Simulation summary

When Ba3Lu4O9 (R3, rhombohedral) (+1.5% uniaxial strain parallel to [1-100]) is calculated with DD-r2SCANH, the calculated smallest direct gap is 6.020 eV. Measurements on unstrained Ba3Lu4O9 (R3) find a band gap of 5.64 eV (powder, diffuse reflectance).
When LiOsPbV (F-43m, cubic) is calculated with DFT-HSE06, the calculated smallest direct gap is 1.254 eV and the hole mass (harmonic mean over directions) is 0.502 m_e.
When germanium dioxide (GeO2) (I4_1/amd, tetragonal) is calculated with LC-ωPBE, the calculated smallest direct gap is 10.85 eV. When GeO2 (rutile, P42/mnm) is measured, the band gap is 4.68 eV (10 K, optical absorption).
We ran PBE0 on Zn2AlBiO6 (R3) (-3% biaxial strain in the (11-20) plane) and found that its calculated smallest direct gap is 3.314 eV.
When Au2PRbSe4 (I222, orthorhombic) (under 1.5 GPa) is calculated with evGW0@r2SCAN, the calculated smallest direct gap is 2.204 eV.
When Ba6SSe4Te (C2/m, monoclinic) is calculated with DFT-HSE06, the calculated smallest direct gap is 2.942 eV.
When BaCsF3 (R3c, rhombohedral) is calculated with GW (G₀W₀@PBEsol), the calculated smallest direct gap is 8.626 eV.
We ran HSE06+D3 on Ga2STe (P6_3mc, hexagonal) (under 2 GPa) and found that its calculated smallest direct gap is 1.369 eV.
When Ba2O6TlV (I4/m, tetragonal) (same cell size and shape as Ba2TlNbO6) is calculated with HLE17, the calculated smallest direct gap is 0.910 eV.
We ran DFT-PBEsol on GeK4Sb4Si (I222, orthorhombic) and found that its calculated smallest direct gap is 0.345 eV.
We ran LC-ωPBE on LaLu4AgS8 (R3m) and found that its calculated smallest direct gap is 7.802 eV.
When alpha-lithium oxide (+1% strain along [001], no Poisson relaxation) is calculated with DFT-HSE06, the calculated smallest direct gap is 6.965 eV.
When BrClGe (C2/m, monoclinic) is calculated with DD-RSH-CAM, the calculated smallest direct gap is 4.166 eV.
We ran DFT-HSE06 on AlIn4N5 (R3m, rhombohedral) and found that its calculated smallest direct gap is 0.973 eV.
We ran HSE06@PBE on bismuth tellurochloride (BiTeCl) (P6_3mc, hexagonal) and found that its calculated smallest direct gap is 1.735 eV. Experiment gives it a band gap of 0.77 eV (an absorption edge that doping may raise slightly, at 5 K, by infrared transmission, on thin flakes).
When MgSe2 (I4/mcm, tetragonal) is calculated with DFT-HSE06, the calculated smallest direct gap is 1.011 eV.